Computed values

monoclinic PdNi3Ge4 in Pm, external pressure of 3 GPa by PET-OMat-S (machine-learned potential) -> volume 14.1 Å³/atom
rhombohedral AlIn in R-3m by PET-OMat-S (machine-learned potential) (remark: doubtful: it relaxed to a cell whose proportions differ from the given one's by over 8%) -> volume 22.1 Å³/atom
Li8SnO6 in R-3, +2% biaxial strain in the (10-10) plane by GGA-PBEsol -> volume 9.0 Å³/atom; vs experiment: unstrained Li8SnO6 (R-3): volume 8.77 Å³/atom (diffraction)
rhombohedral ScInGa2O6 in R3, -0.75% equibiaxial strain in (0001) by GGA-PBEsol -> volume 10.8 Å³/atom
orthorhombic TaNbP2 in Pmm2, -1.5% equibiaxial strain in (010) by GGA-PBEsol -> volume 15.2 Å³/atom
chalcopyrite ZnGeAs2 in I-42d by PET-MAD-S 1.6 (machine-learned potential) -> volume 22.6 Å³/atom; vs experiment: volume 22.40 Å³/atom (diffraction)
orthorhombic HfSc in Cmmm by PET-OMat-S (machine-learned potential) -> volume 23.1 Å³/atom
rhombohedral CdB2ZrO6 in R-3, +1% equibiaxial strain in (0001) by MACE-MPA-0 (machine-learned potential) -> volume 11.5 Å³/atom
rhombohedral TaMoC2 in R-3m by GGA-PBEsol -> volume 10.6 Å³/atom
trigonal ReMoS2Te2 in P3m1 by PBE+D3(BJ) -> volume 19.9 Å³/atom
cubic Rb2TeBrF6 in Fm-3m by r²SCAN -> volume 23.9 Å³/atom
orthorhombic IrNi5Cu2Al8 in Cmmm, [100] axis strained uniaxially by -2.4% by GGA-PBEsol -> volume 12.2 Å³/atom
NaCl-type YSe, external pressure of 1 GPa by SCAN -> volume 23.5 Å³/atom; vs experiment: YSe (Fm-3m) at ambient pressure: volume 23.76 Å³/atom (diffraction)
Bi2STe2 in R3m by PET-OMAD-S+D3(BJ) (machine-learned potential) -> volume 28.8 Å³/atom; vs experiment: Bi2STe2 (R-3m): volume 32.29 Å³/atom (diffraction)
thiospinel FeIn2S4 by GGA-PBEsol -> volume 20.7 Å³/atom
monoclinic BiInTa2Se8 in P2 by PBE+D3(BJ) -> volume 24.8 Å³/atom